Simulation summary

hexagonal NiGaO₃ in P6₃/mmc, no. 194 (+0.5% biaxial strain in the (11-20) plane) was studied in HSEsol, where its volume equals 9 A^3/atom.
rhombohedral ordered Ga₀.₅Al₀.₅N in R3m, no. 160 was studied in optB88-vdW, where its volume equals 11 A^3/atom.
scheelite-type YVO4 in I41/a was studied in PBEsol (remark: without LO-TO splitting), where its ω_max(Γ) equals 832 1/cm. When it is measured, the highest zone-centre phonon is 828 cm⁻¹ (Raman scattering).
rhombohedral KGeP in R3m, no. 160 was studied in LDA, where its wavenumber of the lowest-lying optical phonon at the Brillouin zone centre (negative if imaginary) equals 104.0 1/cm.
orthorhombic GaAlB₂Sb₄ in Pmm2, no. 25 was studied in r2SCAN, where its wavenumber of the lowest-lying optical phonon at the Brillouin zone centre (negative if imaginary) equals 64.37 1/cm.
triclinic AuTeH in P-1, no. 2 was studied in HSE06+D3(BJ), where its volume equals 22 A^3/atom.
Within LDA, MoB2 in I41/amd (on the lattice of TaB2) is found to have a DOS within ~0.2 eV of EF of 0.467 states/eV per atom.
Within AK13, ZnAlSbTe in R3m (+2% uniaxial strain along [1-100], other dimensions held) is found to have an orientationally averaged electronic relative permittivity εr,∞ of 8.178 and a n∞ (orientational average) of 2.860.